Simulation summary

1. InAl2P2Sb in Imm2, on the lattice of InAl2P2As: HSE calculated minimum direct band gap 0.731 eV
2. Ge5Si in I-4m2: HISS calculated minimum direct band gap 1.304 eV
3. GaAl6P4As3 in R3m, +1% biaxial strain in the (11-20) plane: r2SCANh calculated minimum direct band gap 2.476 eV
4. Ba2GeTe4 in P21/m: DD-r2SCANH calculated minimum direct band gap 1.589 eV
5. molybdenum(IV) telluride in P-6m2, +3% (0001) biaxial strain: RS-DDH calculated minimum direct band gap 1.163 eV [observed: unstrained MoTe2 (P63/mmc): smallest direct gap = 1.06 eV (spectroscopic ellipsometry)]
6. Li4OBr2 in I4/mmm, uniaxially strained by +0.75% along [110]: DD-RSH-CAM calculated minimum direct band gap 7.832 eV
7. Mg5SSeTe3 in R3m, uniaxially strained by +1.6% along [0001]: PBEsol+D3(BJ) calculated minimum direct band gap 1.534 eV
8. InAlPSb in Pmm2: HSE03 calculated minimum direct band gap 0.711 eV
9. K2TeBr4I2 in I4/m: HSE calculated minimum direct band gap 2.736 eV
10. Cu2GaScS4 in I-42m, at the lattice parameters of Cu2GaAlS4: N12-SX calculated minimum direct band gap 2.445 eV
11. Zn5S4Te in R3m, external pressure of 1.5 GPa: r²SCAN calculated minimum direct band gap 0.750 eV
12. LiInSi2O6 in C222: sX-LDA calculated minimum direct band gap 5.268 eV